Task: estimate the DFT (PBE) result for GaAlNP [R3m] (remark: without LO-TO splitting).
Answer: highest Γ-point phonon frequency 651 1/cm

Task: estimate the DFT (PBE) result for ZrS [Pmmn] (under +1% of biaxial strain in the (100) plane).
Answer: N(E) within ~0.4 eV of EF 0.611 states/eV per atom

Task: estimate the DFT (PBEsol) result for LiInTaNbN4 [F222].
Answer: average distance between Nb and its 6 nearest neighbours 2.183 Å

Task: estimate the DFT (PBEsol) result for a (110)-oriented surface of SrZn2N2 (strontium zinc nitride) [P2/m] (thickness t = 7.6 Å).
Answer: surface formation energy 0.30 J/m^2

Task: estimate the MS2 result for the (111) surface of C [Fd-3m] (14.4 Å film, hydrogen-capped).
Answer: CBM depth below vacuum 0.62 eV

Task: estimate the DFT (PBEsol) result for intermetallic Mo4Re [C2/m].
Answer: mean atomic volume 15.2 Å^3/atom

Q: What does DFT (PBEsol) give for a (010)-oriented surface of intermetallic TaW [Cmmm] (thickness t = 9.1 Å)?
A: The work function is 4.84 eV.

Task: estimate the HSE06@PBE result for a sheet of Mo3WSe6Te2 (remark: doubtful).
Answer: ionization potential 5.02 eV

Q: What does PBE+D3 give for an isolated sheet of Bi3SbTe6 [Cm] (1 monolayer) (remark: doubtful)?
A: The CBM depth below vacuum is 4.34 eV.

Q: What does DFT (PBEsol) give for a (11-20)-oriented surface of CGeSi6 [P3m1] (thickness t = 9.2 Å)?
A: The ionization potential is 4.85 eV.

Task: estimate the DFT (PBE) result for chlorine incorporated on the oxygen sublattice (6-fold site) in ordered Ba0.5Sr0.5TiO3 [R3m] (with 16.7% chlorine).
Answer: a-axis length 6.000 Å, length of lattice vector c 14.51 Å, ⟨dNN⟩ at the dopant site 2.427 Å and volume change per atom 12.15 %

Q: What does optB88-vdW give for a (100)-oriented surface of ordered W0.5Mo0.5Si2 [Cmmm] (thickness t = 11.4 Å) (remark: doubtful: it includes the strain energy of another functional's geometry)?
A: The surface formation energy is 2.35 J/m^2.

Q: What does DFT (PBEsol) give for intermetallic WRh3 [P6_3/mmc]?
A: The formation energy per atom is -0.29 eV per atom.

Q: What does WC give for a (11-20)-oriented surface of ordered Ga0.5Al0.5Sb0.5As0.5 [R3m] (thickness t = 8.3 Å)?
A: The ionization potential is 4.94 eV.

Q: What does r2SCAN meta-GGA give for H4MnO2Cl2 [C2/m] (remark: not the ground state)?
A: The formation energy per atom is -1.26 eV per atom.
In the lab, it shows a formation enthalpy of -261 kcal/mol (298 K).

Task: estimate the DFT (PBEsol) result for neutral antisite germanium on the silicon sublattice in ordered Sn0.5Si0.25Ge0.25C [P-4m2] (32 atoms/cell).
Answer: mean radial displacement of the defect's first coordination shell (positive outward) 0.075 Å and greatest distance moved by any host atom 0.076 Å

Q: What does DFT (PBE) give for a (11-20)-oriented surface of CdAs2O6 [P-31m] (thickness t = 9.8 Å)?
A: The ionization potential is 7.46 eV.

Q: What does DFT (PBE) give for a (110)-oriented surface of intermetallic Nb3W [Fm-3m] (thickness t = 6.9 Å)?
A: The N(E) within ~0.2 eV of EF is 1.149 states/eV per atom.

Q: What does PET-OMat-S (machine-learned potential) give for YHfZrTi [Cm]?
A: The Voigt–Reuss–Hill shear modulus is 38.73 GPa, the polycrystalline Young's modulus (Hill) is 98.10 GPa, the maximum zone-centre phonon frequency ω_max of the modelled cell is 202.4 1/cm and the alloy formation enthalpy from the Pmm2 parent compounds YHfZr2 and YHfTi2 is 3.043 meV/atom.

Q: What does DFT-LDA give for a (100)-oriented surface of tetragonal ZrO2 (thickness t = 3.6 Å)?
A: The calculated minimum direct band gap is 3.580 eV.
Measurements on ZrO2 (tetragonal, P42/nmc) find a smallest direct gap of 5.87 eV (film, nanostructure, 5 nm layers in Al2O3 nanolaminate, Al2O3 absorption subtracted, optical transmission and reflection).

Q: What does vdW-DF-cx give for PtCo2Si6 (platinum cobalt silicide) [Immm] (remark: doubtful: it includes the strain energy of another functional's geometry)?
A: The formation energy per atom is -0.47 eV per atom.

Task: estimate the DFT (PBE) result for gold incorporated on the ruthenium sublattice in intermetallic RuCoNi [P3m1] (with 11.1% gold).
Answer: N(E) within ~0.4 eV of EF 1.450 states/eV per atom, spin polarization near the Fermi level -24.52 %, total spin magnetic moment of the cell 20.15 Bohr magnetons and maximum spin magnetic moment on a single atom 1.682 Bohr magnetons

Task: estimate the DFT (PBEsol) result for LiCa2Mg2B3N6 [Fmmm].
Answer: bulk modulus 99 GPa

Task: estimate the DFT (PBE) result for a (010)-oriented surface of SiC [Cm] (thickness t = 5.6 Å).
Answer: N(E) within ~0.2 eV of EF 0.259 states/eV per atom

Task: estimate the DFT (PBEsol) result for the (110) surface of rutile SnO2 [P42/mnm] (13.5 Å film).
Answer: ionization potential 7.55 eV
In experiments on SnO2 (rutile, P42/mnm), the ionisation energy is 8.5 eV.

Q: What does PBE+D3(BJ) give for a (100)-oriented surface of SiO2 [Pna2_1] (thickness t = 12.7 Å) (remark: doubtful: it includes the strain energy of another functional's geometry)?
A: The surface formation energy is 2.09 J/m^2.
Measurements on SiO2 (phase not stated) find a mean surface energy of 0.287 J/m² (surface free energy in vacuo).

Task: estimate the HSE06 hybrid DFT result for Y2LuScO6 (yttrium lutetium scandium oxide) [R3].
Answer: calculated Eg 6.24 eV

Q: What does DFT (PBE) give for ordered Ba0.75Ca0.25FCl [I4mm] (remark: doubtful)?
A: The hole effective mass mh* harmonically averaged over directions is 1.943 m_0.

Q: What does DFT (PBE) give for a (10-10)-oriented slab of GaSb (gallium antimonide) (ca. 11 Å thick, outermost antimony exchanged for arsenic)?
A: The CBM depth below vacuum is 4.16 eV.

Task: estimate the rev-vdW-DF2 result for an isolated sheet of GeTiO3 [R-3] (1 monolayer).
Answer: ionization potential 5.91 eV

Q: What does RPBE give for a neutral sulfur vacancy (next to 1 Hg and 3 Zn) in ordered Hg0.5Zn0.5S [P6_3mc] (32 atoms per supercell, pure elements as reference) (remark: doubtful: it includes the strain energy of another functional's geometry)?
A: The formation energy is 1.68 eV.

Task: estimate the r2SCAN meta-GGA result for InAs [Pa-3].
Answer: a-axis length 7.476 Å, D_calc 6.033 g/cm^3, mean NN distance 2.619 Å and shortest interatomic contact 2.619 Å
As measured, InAs (F-43m) has a density of 5.66 g/cm³ (given as specific gravity).